Ge$_2$SiN$_4$ (No. 9)
functional: HSE06@PBE
calculated widest gap near the Fermi level: 4.122 eV
calculated gap between filled and empty levels: 4.122 eV

rhombohedral lanthanum oxide fluoride, neutral vacancy on the F sublattice (V$_{F}$), 24-atom supercell
functional: WC
calculated widest gap near the Fermi level: 2.974 eV
calculated gap between filled and empty levels: 0.645 eV

B1 lead monosulfide, As-for-S substitution (As$_{S}$), sublattice concentration 1/16
functional: LDA
calculated widest gap near the Fermi level: 0.219 eV
calculated gap between filled and empty levels: 0.000 eV
experimental value: undoped PbS (galena, Fm-3m): band gap 0.4 eV

lithium metaborate (No. 14)
functional: PBEsol
calculated widest gap near the Fermi level: 5.511 eV
calculated gap between filled and empty levels: 5.511 eV
experimental value: optical gap 7.56 eV (vacuum-UV transmission cutoff)